WCrSiN (space group No. 25) / LDA (VWN) / density of electronic states g(E) within roughly 0.2 eV on either side of the Fermi level 0.587 states/eV per atom / mean carrier speed at the Fermi energy 2.536 10⁵ m/s / largest on-site spin moment 0.000 Bohr magnetons
orthorhombic WP2, applied [100]–[010] shear of +3.38% / BLYP / density of electronic states g(E) within roughly 0.2 eV on either side of the Fermi level 0.177 states/eV per atom
Si7Ge (space group No. 215) / GFN1-xTB (tight binding) / calculated minimum vertical band gap 0.233 eV
YLuO3 (space group No. 156), +2.4% axial strain in the [0001] direction / GGA-PBEsol / length of lattice vector a 3.563 Å / unit cell dimension c 5.853 Å / ρ 8.048 g cm⁻³ / average nearest-neighbour interatomic distance 2.220 Å / minimum first-shell coordination distance d_min of Y 2.173 Å / maximum first-shell bond length around yttrium 2.503 Å
Na2CO3 (space group C2/m), -1% biaxial strain in the (010) plane / GGA-PBE (remark: doubtful) / hole eff. mass (directional harmonic avg.) 3.073 m_0
ZrSSe, 2D form, under an in-plane biaxial strain of +1.5% / GLLB-SC / average electron effective mass 0.55 m_0
SnSeTe, 2D form / GGA-PBEsol / density of electronic states g(E) within roughly 0.2 eV on either side of the Fermi level 0.399 states/eV per atom
alpha-SnSe / GW (G₀W₀@PBE) (remark: doubtful: the k-points may have missed a band edge, or a crossing of bands) / calculated minimum vertical band gap 1.163 eV [lab value: smallest direct gap = 1.3 eV]
LuPdIn (space group P-62m), -1% biaxial strain in the (0001) plane / PET-MAD-S 1.6 (machine-learned potential) / cell volume per atom 21 A^3/atom
In6PAs5 (space group P3m1), +2.4% biaxial strain in the (0001) plane / r²SCAN (remark: without LO-TO splitting) / highest phonon wavenumber at q = 0 (without LO–TO splitting) 309 1/cm
IrCu (space group No. 194) / r²SCAN / density of electronic states g(E) within roughly 0.2 eV on either side of the Fermi level 1.165 states/eV per atom / mean carrier speed at the Fermi energy 3.159 10⁵ m/s
WSSe (space group No. 187) / HSEsol / calculated minimum vertical band gap 1.498 eV [lab value: WSSe (alloy, P63/mmc): optical gap = 1.77 eV (1 layer, micro-photoluminescence peak)]
ScGa2BN4 (space group No. 6) / LAK / cell volume per atom 11 A^3/atom
MgCdZn2O4 (space group No. 6) / GGA-PBE / calculated energy gap 0.9 eV
BaCl2 (space group P-62m), -1.5% uniaxial strain along [11-20] / SevenNet-l3i5+D3(BJ) (machine-learned potential) / E(ε) − E(0) 0.719 meV per atom / uniaxial normal stress (compression negative) -0.531 GPa
Ge2SSe (space group No. 31), -1.2% (010) biaxial strain / rev-vdW-DF2 / maximum first-shell bond length around selenium 2.599 Å / lattice strain Δd/d0 of the (010) planes 0.449 %
In2Ga2SSe3, 2D form / GGA-PBEsol (remark: doubtful) / EA 4.4 eV
LiCoO2 (space group No. 186) / GGA-PBE / cell volume per atom 8 A^3/atom [lab value: LiCoO2 (R-3m): volume = 8.06 Å³/atom (diffraction)]
AsScSeTe2 (space group No. 160) / PBE+D2 (remark: doubtful: it includes the strain energy of another functional's geometry) / formation energy from the elements -0.7 eV/atom
WIrCoAl (space group No. 99) / GGA-PBEsol / basal-plane ρλ 13.90 10⁻¹⁶ Ω m²
Pb3SnS2Se2 (space group No. 47), -3% axial strain in the [100] direction / GGA-PBE / cell volume per atom 28 A^3/atom
Pb2FeTeO6 (space group No. 225) / GGA-PBE / largest on-site spin moment 3.653 Bohr magnetons
Li2SnMoO6 (space group No. 146) / GGA-PBEsol / ρ 4.808 g cm⁻³ / average nearest-neighbour interatomic distance 1.942 Å / length of lattice vector a 5.237 Å / unit cell dimension c 14.15 Å / average of the 6 shortest interatomic distances from the Sn site 2.094 Å
ScYN2 (space group No. 123) / SevenNet-l3i5 (machine-learned potential) / cell volume per atom 13 A^3/atom